Simulation summary

formula	space group	system	method	volume [Å³ per atom]	experimental value
Sn3GeO8	#65	ε_[001] = -2%, uniaxial	rigid-ion Morse (force field)	11.2	-
K2O6BrCl	#160	-	PET-OMAD-S+D3(BJ) (machine-learned potential)	15.7	-
chalcopyrite silver indium diselenide	#122	-	DFT (PBEsol)	27.2	volume = 27.00 Å³/atom (diffraction)
orthorhombic chromium monoboride	-	+1.6% (001) biaxial strain	r2SCAN meta-GGA	8.4	unstrained CrB (Cmcm): volume = 8.55 Å³/atom (diffraction)
sodium bismuth sulfide (NaBiS2)	#166	+1.5% (0001) biaxial strain	MACE-MPA-0 (machine-learned potential)	25.0	-
GaAlO3	R3c	-	PET-OMAD-S (machine-learned potential)	9.1	-
SnSi4C3Ge2	#119	-	GFN1-xTB (tight binding)	15.6	-
RuCoNiSi6 (ruthenium cobalt nickel silicide)	#156	under 4.5 GPa	r2SCAN meta-GGA	13.1	-
Ca2ZnO3	Immm	+2.4% biaxial strain in the (001) plane	PET-OMat-S (machine-learned potential)	13.2	-
Ni3Pb2Se2 shandite	-	+1.5% (10-10) biaxial strain	PW91	19.7	unstrained Ni3Pb2Se2 (R-3m): volume = 18.59 Å³/atom (diffraction)
hcp thallium metal	-	-	DFT (PBE)	31.5	volume = 28.57 Å³/atom (297 K, diffraction)
Ga2Al3NP4	#8	-0.5% (100) biaxial strain	PET-OMAD-S (machine-learned potential)	17.8	-
Sc2Ge2Te5	#164	-	rev-vdW-DF2	28.5	-
tungsten phosphide (WP)	#187	-	WC	14.4	WP (Pnma): volume = 14.39 Å³/atom (diffraction)
TaVO5 (tantalum vanadium oxide)	#10	under 2.5 GPa	DFT (PBEsol)	12.2	TaVO5 (Pnma) at ambient pressure: volume = 16.19 Å³/atom (diffraction)
PbSi5N8	#6	-	DFT (PBE)	11.7	-